L10 FePt [P4/mmm] by vdW-DF-cx -> longitudinal velocity of sound 4.90 km/s, vT 2.67 km/s, Debye characteristic temperature 370 K [experiment: FePt (L1_0, P4/mmm): Debye temperature = 340 K (correlated Debye model)]
C16 Zr2Ni [I4/mcm] by vdW-DF-cx -> isotropic shear modulus 23.7 GPa, Young's modulus of a randomly oriented polycrystal 67.1 GPa, Poisson coefficient ν in the isotropic approximation 0.414, elastic stiffness constant C11 176 GPa, elastic stiffness constant C12 132 GPa, elastic stiffness constant C13 94.8 GPa [experiment: C11 = 154.77 GPa (single crystal, 293 K), C12 = 134 GPa (CuAl2 (C16) type), C13 = 85.7 GPa (single crystal, 293 K); Zr2Ni (I4/mcm): Young's modulus = 76.82 GPa (polycrystal, film, nanoindentation)]
Tl6SeI4 [P4/mnc, No. 128] by optB86b-vdW -> calculated band gap Eg 1.41 eV [experiment: band gap = 1.86 eV (single crystal, indirect)]
CdI2-type MnI2 by r2SCAN+D3 (remark: D3 may have made this false) -> lattice parameter along the a axis 4.120 angstrom, c 6.846 angstrom [experiment: a = 4.16 Å]
CdSb [Pbca, No. 61] by OFR2 -> compression modulus 47 GPa
YNiSi3 [Cmmm, No. 65] by rVV10 -> lattice parameter along the a axis 3.967 angstrom, cell parameter along the b axis 21.111 angstrom, c 3.992 angstrom [experiment: a = 3.93, b = 21.021, c = 3.96 Å (single crystal, single-crystal X-ray diffraction, on the paper's own axes)]
rock-salt RbBr [Fm-3m], on the r2SCAN+rVV10 structure by diffusion Monte Carlo -> cohesion energy 3.15 eV per atom [experiment: cohesive energy = 139.3 kcal/mol]
Si by PBE+D3 (remark: without LO-TO splitting) -> highest optical phonon frequency at Γ 517 cm⁻¹ [experiment: highest zone-centre phonon = 520.2 cm⁻¹ (diamond, single crystal, 298 K, Raman scattering)]